Ga4AlB3Sb8 (Pmm2) was studied in PET-OMat-S (machine-learned potential), where its V/N equals 25.3 Å^3/atom.

TiFeN (P4/nmm) was studied in DFT-HSE06, where its V/N equals 10.6 Å^3/atom.

Within DFT-PBEsol, PdAl2Br4Cl2 (I4/mmm) is found to have a V/N of 24.4 Å^3/atom.

Within DFT-PBEsol, Co2PtGeSi2 (P4/mmm) is found to have a V/N of 12.3 Å^3/atom.

Within BEEF-vdW, IrCu6 (R-3m) is found to have a V/N of 12.8 Å^3/atom.

Ba3NiO4 (R-3c) (+1% [0001] uniaxial strain) was studied in DFT-PBEsol, where its V/N equals 17.9 Å^3/atom.

NaCl-type LuBi was studied in DFT-PBEsol, where its V/N equals 28.8 Å^3/atom.

Within SevenNet-l3i5+D3(BJ) (machine-learned potential), In5N2P2Sb (R3m) (at a pressure of 4 GPa) is found to have a V/N of 21.3 Å^3/atom.

Within DFT-r2SCAN, In3Ga3N5As (P3m1) is found to have a V/N of 15.2 Å^3/atom.

Sn3Ge7C6 (R3m) was studied in MACE-MPA-0 (machine-learned potential), where its V/N equals 16.5 Å^3/atom.

Within MS-B86bl, Sc2NbSb (P4/mmm) is found to have a V/N of 21.3 Å^3/atom.

Within EAM (force field), TiCu2Al (P63/mmc) (-1.5% biaxial strain in the (0001) plane) is found to have a V/N of 15.2 Å^3/atom. Experimentally, unstrained TiCu2Al (Fm-3m) has a volume of 13.66 Å³/atom (diffraction).

Within DFT-PBEsol, NiCuAl (Imma) (at 3 GPa) is found to have a V/N of 12.0 Å^3/atom.

Within MACE-MPA-0 (machine-learned potential), CrPt4Au3 (I4/mmm) is found to have a V/N of 16.3 Å^3/atom.

Within Tersoff (force field), lonsdaleite Ge (+3% (11-20) biaxial strain) is found to have a V/N of 23.7 Å^3/atom. Experimentally, unstrained Ge (Fd-3m) has a volume of 22.63 Å³/atom (diffraction).

HfTiCu (P4/nmm) (-1.5% (110) biaxial strain) was studied in DFT-PBEsol, where its V/N equals 16.2 Å^3/atom.

Within DFT-PBEsol, TiMoN (I4_1md) (+1% [110] uniaxial strain) is found to have a V/N of 11.8 Å^3/atom.

Within rev-vdW-DF2, Hf2Ta2SSe7 (P3m1) is found to have a V/N of 22.8 Å^3/atom.

Within DFT-PBEsol, MgPt2Ni (P4/mmm) (AFM, alternating (100) planes) is found to have a V/N of 13.9 Å^3/atom.

K3SiCl7 (P4/mbm) was studied in DFT-PBEsol, where its V/N equals 26.4 Å^3/atom.

Within MACE-MPA-0 (machine-learned potential), Ti5Co6Cu (Immm) (-3% [001] uniaxial strain) is found to have a V/N of 12.7 Å^3/atom.

NbVRu3Si2 (R3m) (+1% biaxial strain in the (0001) plane) was studied in DFT-r2SCAN, where its V/N equals 14.7 Å^3/atom.

Within DFT-PBEsol, Na2CdGeO4 (I-4) is found to have a V/N of 14.6 Å^3/atom.

Sn3Se2Te (Cmc2_1) was studied in r2SCAN+rVV10, where its V/N equals 35.8 Å^3/atom.